Q: What does GW (G₀W₀@PBE) give for lithium niobite (LiNbO2) (biaxially strained by +1% in the (11-20) plane)?
A: The calculated energy gap is 2.34 eV.

Task: estimate the r2SCAN+rVV10 result for MgGeO2 (P4mm, #99) (at 1 GPa).
Answer: electron band mass 0.46 mₑ

Task: estimate the PBE+U result for Eu2Ni12Ga5 (R-3m, #166).
Answer: max. atomic spin moment ms 6.660 Bohr magnetons

Q: What does TPSS give for Sn5Ge (Cm, #8) (biaxially strained by +1.2% in the (010) plane)?
A: The average DOS within approximately ±0.4 eV of the Fermi level is 0.107 states/eV per atom.

Task: estimate the DFT (PBEsol) result for TiTaRu2 (P4/mmm, #123).
Answer: mean atomic volume 14.8 A^3/atom

Task: estimate the DFT (PBEsol) result for SbCoO2S (Pmm2) (remark: not the ground state).
Answer: average DOS within approximately ±0.2 eV of the Fermi level 0.414 states/eV per atom, spin polarization near EF -34.48 % and max. atomic spin moment ms 1.669 Bohr magnetons

Q: What does r2SCAN+rVV10 give for Mo3WTe8 (Imm2) (-2% biaxial strain in the (010) plane)?
A: The mean atomic volume is 25.0 A^3/atom.

Task: estimate the LAK result for rock salt chromium nitride (Fm-3m, #225) (remark: not the ground state; without LO-TO splitting).
Answer: highest optical phonon frequency at Γ 134 cm-1
Experiment gives CrN (Fm-3m) a highest zone-centre phonon of 403 cm⁻¹ (film, 300 K, far-infrared ellipsometry).

Q: What does LDA (VWN) give for K3Cl2Br (P-3m1, #164) (biaxially strained by -2% in the (0001) plane)?
A: The calculated Eg (direct) is 4.188 eV.

Q: What does SevenNet-l3i5 (machine-learned potential) give for LaNdO3 (P3m1) (+1.6% biaxial strain in the (0001) plane, other dimensions held)?
A: The strain energy Es is 7.933 meV atom⁻¹ and the mean in-plane stress σ∥ (positive = tensile) is 4.739 GPa.

Q: What does MACE-MPA-0 (machine-learned potential) give for RhIrO4 (Pmn21, #31)?
A: The mean atomic volume is 11.0 A^3/atom.

Q: What does DFT-LDA give for a sheet of SnSeTe (+1.2% biaxial strain in its plane)?
A: The average DOS within approximately ±0.2 eV of the Fermi level is 0.365 states/eV per atom, the strain energy Es is 2.579 meV atom⁻¹ and the average in-plane stress (tensile positive) is 0.815 N/m.

Q: What does DFT (PBE) give for Ba2Sb2O5 (P21/c, #14) (+2% (001) biaxial strain, out-of-plane dimension fixed)?
A: The strain energy Es is 5.927 meV atom⁻¹ and the mean in-plane stress σ∥ (positive = tensile) is 2.670 GPa.

Q: What does r2SCAN+D3(BJ) give for NbWSe3Te (P3m1, #156) (under uniaxial strain of +2% in the [1-100] direction)?
A: The mean strain normal to the load axis is -0.384 %.

Q: What does PET-OMat-S (machine-learned potential) give for La2FeAlO6 (P4/mmm)?
A: The C44 is 115.0 GPa.

Task: estimate the DFT (PBE) result for PbAs2S4 (Pnma, #62).
Answer: calculated energy gap 0.78 eV